{"compound": "Ag4(SeO4)I2", "space_group": "Pna21", "lab value": "volume = 19.81 Å³/atom (diffraction)", "method": "r2SCAN meta-GGA", "volume [Å³ per atom]": 20.0}
{"compound": "ErPtIn", "space_group": "P6̄2m", "method": "r2SCAN meta-GGA", "mean Bader charge (Er) [e]": 1.66, "mean Bader charge (Pt) [e]": -1.78, "mean Bader charge (In) [e]": 0.12}
{"compound": "SrAuScS3", "space_group": "P21/m", "method": "r2SCAN meta-GGA", "colour CIELAB (L*)": 56, "colour CIELAB (a*)": 2, "colour CIELAB (b*)": -3, "colour CIELAB (C*)": 4}
{"compound": "SrLa2AlO", "space_group": "P4/mmm", "method": "r²SCAN+rVV10", "bulk modulus [GPa]": 63}
{"compound": "La₂Cu₃Al₅", "space_group": "Ibam", "method": "r2SCAN meta-GGA", "interband ε2 (0.5 eV)": 59, "interband ε2 (0.75 eV)": 32, "interband ε2 (1 eV)": 24, "interband ε2 (1.25 eV)": 19, "interband ε2 (1.5 eV)": 15, "interband ε2 (2 eV)": 18}
{"compound": "Ti₃Rh₂Zn", "space_group": "P3̄m1", "method": "r2SCAN meta-GGA", "wavelength (dip in reflectance) [nm]": 490, "reflectance (dip in reflectance) [%]": 45}
{"compound": "Cs₃Pu₂Cl₉", "space_group": "R3̄c", "method": "r²SCAN+U", "energy above hull [meV/atom]": 7, "density [g/cm³]": 4.21}
{"compound": "BaSrIrCu", "space_group": "R3m", "method": "r²SCAN+rVV10", "unscreened plasma energy of free electrons [eV]": 2.10, "least unscreened plasma energy over polarisations [eV]": 1.85, "lowest plasmon [eV]": 8.86, "sunlight absorbed by an opaque piece [%]": 50, "daylight through a 10 nm film [%]": 38, "width of hyperbolic range [eV]": 0.00}
{"compound": "CsTiBr₄", "space_group": "C2/c", "method": "r²SCAN+U+rVV10 shifted to the HSE06 gap", "refractive index at long wavelengths": 1.82, "electronic permittivity": 3.33, "refractive index at 589 nm": 1.89, "birefringence at long wavelengths": 0.137, "birefringence at 589 nm": 0.184, "Abbe number": 16}
{"compound": "SrRu4P3", "space_group": "P4/mmm", "system": "99Ru Mössbauer spectrum", "method": "r2SCAN meta-GGA", "isomer shift against Ru metal (Ru) [mm/s]": -0.47, "quadrupole coupling (Ru) [mm/s]": 0.31, "field gradient Vzz (Ru) [×10²¹ V/m²]": 4.04, "field gradient's asymmetry (Ru)": 0.17}
{"compound": "Ni₄B₂S₆O₂₅", "space_group": "P3̄", "method": "HSE06 hybrid DFT", "computed band gap [eV]": 5.54}
{"compound": "K₃GaS₃", "space_group": "P2₁/c", "method": "r²SCAN+rVV10", "elastic constant (C11) [GPa]": 41.7, "elastic constant (C12) [GPa]": 11.6, "elastic constant (C13) [GPa]": 21.5, "elastic constant (C22) [GPa]": 31.5, "elastic constant (C23) [GPa]": 14.8, "elastic constant (C33) [GPa]": 47.8}
{"compound": "BaYAuSi3", "space_group": "Fmmm", "method": "r2SCAN meta-GGA", "electrons per atom (filled shells, Ba 5p)": 6.0, "band centre from the Fermi level (filled shells, Ba 5p) [eV]": -13.24, "electrons per atom (filled shells, Y 4d)": 2.0, "band centre from the Fermi level (filled shells, Y 4d) [eV]": -2.21, "electrons per atom (filled shells, Au 5d)": 9.6, "band centre from the Fermi level (filled shells, Au 5d) [eV]": -5.73}
{"compound": "La₂ScRh₄As₃", "space_group": "P4̄m2", "method": "r2SCAN meta-GGA", "electrons per atom (filled shells, Rh 4d)": 8.3, "band centre from the Fermi level (filled shells, Rh 4d) [eV]": -2.83, "electrons per atom (filled shells, As 4s)": 1.5, "band centre from the Fermi level (filled shells, As 4s) [eV]": -11.93, "electrons per atom (filled shells, As 4p)": 3.5, "band centre from the Fermi level (filled shells, As 4p) [eV]": -4.22}
{"compound": "La₃Pt₂Si₂N₃", "space_group": "I4/mmm", "method": "r2SCAN meta-GGA", "bulk modulus [GPa]": 151}
{"compound": "MgPt5Sn", "space_group": "P4/mmm", "method": "r2SCAN meta-GGA", "volume [Å³ per atom]": 17.0}
{"compound": "Mg6RhSn2", "space_group": "P-62m", "method": "r2SCAN meta-GGA", "computed band gap with spin-orbit coupling [eV]": 0.00}
{"compound": "Zr3Fe3GaGe2", "space_group": "P-62m", "method": "r2SCAN meta-GGA", "plasma frequency [eV]": 1.97, "rms Fermi velocity [×10⁵ m/s]": 1.92, "resistivity times mean free path [×10⁻¹⁶ Ω m²]": 26.1, "lowest plasma frequency [eV]": 1.86, "highest plasma frequency [eV]": 2.17, "resistivity times mean free path along best axis [×10⁻¹⁶ Ω m²]": 21.2}
{"compound": "CrTiO3", "space_group": "P1", "method": "HSE06 hybrid DFT", "sizes of the largest moments within atomic spheres (Cr) [μB]": 2.45, "sizes of the largest moments within atomic spheres (Ti) [μB]": 0.65}
{"compound": "Fe₅Al", "space_group": "Cmmm", "method": "r2SCAN meta-GGA", "nearest neighbours (Fe–Fe) [Å]": 2.43, "nearest neighbours (Fe–Al) [Å]": 2.52}
{"compound": "LiMgN", "space_group": "Pnma", "method": "r2SCAN meta-GGA", "field gradient Vzz (Li) [×10²¹ V/m²]": 0.17, "field gradient's asymmetry (Li)": 0.25, "quadrupole coupling size (Li) [MHz]": 0.164, "highest NQR line (Li) [MHz]": 0.083, "field gradient Vzz (Mg) [×10²¹ V/m²]": -0.98, "field gradient's asymmetry (Mg)": 0.60}
{"compound": "AcBiV₂O₈", "space_group": "I4̄m2", "method": "r²SCAN + spin-orbit coupling", "valence spin splitting [meV]": 51, "conduction spin splitting [meV]": 30}
{"compound": "AcSi7P10", "space_group": "P1", "method": "r2SCAN meta-GGA", "mean Bader charge (Ac) [e]": 1.99, "mean Bader charge (Si) [e]": 2.04, "mean Bader charge (P) [e]": -1.63}
{"compound": "SrPd₂GaSn", "space_group": "P4/nmm", "method": "r2SCAN meta-GGA", "colour CIELAB (L*)": 85, "colour CIELAB (a*)": -2, "colour CIELAB (b*)": 15, "colour CIELAB (C*)": 15}
{"compound": "Sc2Cu2Zn3", "space_group": "C2/m", "method": "r2SCAN meta-GGA", "permittivity at 633 nm (ε1)": -7.4, "permittivity at 633 nm (ε2)": 16}
{"compound": "V₂CoNiIr₂Al₂", "space_group": "P4̄m2", "method": "r2SCAN meta-GGA", "states at the Fermi level [per eV per atom]": 0.52}
{"compound": "Sr2Cu3In", "space_group": "Fmmm", "method": "r2SCAN meta-GGA", "reflectance (450 nm) [%]": 52, "reflectance (550 nm) [%]": 61, "reflectance (633 nm) [%]": 65, "reflectance (650 nm) [%]": 66}
{"compound": "Tl₂CrUCl₈", "space_group": "P1̄", "method": "r²SCAN+U+rVV10", "mean electron mass [electron masses]": 25.00}
{"compound": "Cu₂InGaTe₂Se₂", "space_group": "C2", "method": "r²SCAN+rVV10", "mean Bader basin volume (Cu) [Å³]": 16.2, "mean Bader basin volume (In) [Å³]": 22.4, "mean Bader basin volume (Ga) [Å³]": 16.6, "mean Bader basin volume (Te) [Å³]": 36.3, "mean Bader basin volume (Se) [Å³]": 30.2}
{"compound": "C₁₆H₆O₈Zn₂", "space_group": "C2/c", "method": "r²SCAN+rVV10", "electrons per atom (filled shells, Zn 3d)": 9.9, "band centre from the valence band top (filled shells, Zn 3d) [eV]": -4.53, "electrons per atom (filled shells, H 1s)": 0.7, "band centre from the valence band top (filled shells, H 1s) [eV]": -5.43, "electrons per atom (filled shells, C 2p)": 2.6, "band centre from the valence band top (filled shells, C 2p) [eV]": -4.77}
{"compound": "Na₃Eu(CO₃)₃", "space_group": "Ama2", "method": "r2SCAN meta-GGA", "gap slope with pressure [meV/GPa]": 16.7, "computed gap slope with log volume [eV]": -0.99, "log moment slope with log volume": 0.23, "hydrostatic bulk modulus [GPa]": 59.5}
{"compound": "Sc₅Sb₂As₂", "space_group": "Cmce", "method": "r2SCAN meta-GGA", "states at the Fermi level per eV per atom of its element (Sc 3d)": 0.90, "states at the Fermi level per eV per atom of its element (Sb 5s)": 0.006, "states at the Fermi level per eV per atom of its element (Sb 5p)": 0.063, "states at the Fermi level per eV per atom of its element (As 4s)": 0.006, "states at the Fermi level per eV per atom of its element (As 4p)": 0.069}